Simulation summary

MACE-MPA-0 (machine-learned potential) predicts that α-silicon nitride (P31c) (-0.8% isotropic strain within the (0001) plane) has a volume of 11 Å3/atom. When unstrained Si3N4 (P31c) is measured, the volume is 10.49 Å³/atom (diffraction).
PBEsol gives CrPbO4 (Cmmm) (+0.5% isotropic strain within the (001) plane) a volume of 12 Å3/atom. When unstrained CrPbO4 (P21/c) is measured, the volume is 14.62 Å³/atom (diffraction).
PBEsol predicts that Li6CdZn (R-3m) has a volume of 17 Å3/atom.
PET-OMat-S (machine-learned potential) predicts that HfTi3AlN3 (P-6m2) (+2% uniaxial strain along [11-20]) has a volume of 12 Å3/atom.
MACE-MPA-0+D3(BJ) (machine-learned potential) gives Ga2SeS (P-6m2) (uniaxial strain ε = -2.4% along [1-100]) a volume of 23 Å3/atom.
PBE+D3(BJ) gives 1T-platinum diselenide (uniaxial strain ε = +2% along [0001]) a volume of 20 Å3/atom. In the lab, unstrained PtSe2 (P-3m1) shows a volume of 20.18 Å³/atom (diffraction).
MACE-MPA-0 (machine-learned potential) predicts that Hf2VRh (P4/mmm) (P4/mmm order with 67% unlike pairs) has a volume of 18 Å3/atom.
LDA predicts that PZT 50/50 (P4/mmm) has a volume of 13 Å3/atom.